compound & symmetry & case & experiment & method & remark & result \\
\hline
rhombohedral Ti2CAs & R-3m & - & - & RPA@r²SCAN & - & ΔE relative to P63/mmc 89.35 meV per atom \\
rhombohedral PbSnTe2 & R3m & under uniaxial strain of -1.2% in the [1-100] direction & - & optB88-vdW & - & energy difference ΔE with respect to the unstrained lattice 0.560 meV per atom; σ_uniaxial (tensile > 0) -0.420 GPa \\
monoclinic InScGaB2N5 & Cm & - & - & evGW@r²SCAN & - & theoretical smallest valence-to-conduction band gap at the same k-point 2.893 eV \\
tetragonal Ga2SbS4 & I4/m & - & - & r²SCAN & - & formation energy from the elements -0.53 eV per atom \\
CuHg2AlS4 & I-4 & - & - & PET-MAD-S 1.6 (machine-learned potential) & - & average volume per atom 21.9 Å^3/atom \\
tetragonal In2GaAsBi2 & I-4m2 & - & - & PET-MAD-S 1.6 (machine-learned potential) & - & compression modulus 43 GPa \\
hexagonal ordered Cd0.5Hg0.5O & P63/mmc & - & Cd0.5Hg0.5O (C2/m): volume 15.04 Å³/atom (diffraction) & r²SCAN & - & average volume per atom 16.4 Å^3/atom \\
Ag2Cu3Zn & P4/mmm & - & - & PET-OMat-S (machine-learned potential) & without LO-TO splitting & highest optical phonon frequency at Γ 204 1/cm \\
Ba2SCl2 & P-3m1 & - & - & PET-OMat-S+D3(BJ) (machine-learned potential) & - & compression modulus 34 GPa \\
Sr4SeS3 & Cmmm & - & - & LDA+SOC & doubtful & average electron effective mass 0.38 m0 \\
cubic ScLaCuGa & F-43m & - & - & MS-B86bl & - & formation energy from the elements -0.36 eV per atom \\
VCrW & Fmm2 & - & - & r²SCAN & - & near-Fermi-level density of states (DOS, window half-width ≈ 0.4 eV) 0.566 states/eV per atom; frequency of the highest optical mode at Γ in the computed cell 345.1 1/cm; mixing energy relative to V2W and Cr2W in the I4/mmm structure -74.40 meV per atom \\
monoclinic InB3N4 & Cm & -1% equibiaxial strain in (001) & - & GW (G0W0 from r²SCAN) & - & theoretical smallest valence-to-conduction band gap at the same k-point 1.536 eV \\
orthorhombic K2Li2TiTe4 & C222 & - & - & r²SCAN+D3(BJ)+SOC & - & average volume per atom 31.9 Å^3/atom \\
orthorhombic Fr2Cs2CuBr3 & Cmmm & - & - & r²SCAN+D3(BJ) & - & average electron effective mass 0.55 m0 \\
tetragonal GaAl2PAs2 & I-4m2 & - & - & GFN1-xTB (tight binding) & without LO-TO splitting & highest optical phonon frequency at Γ 389 1/cm \\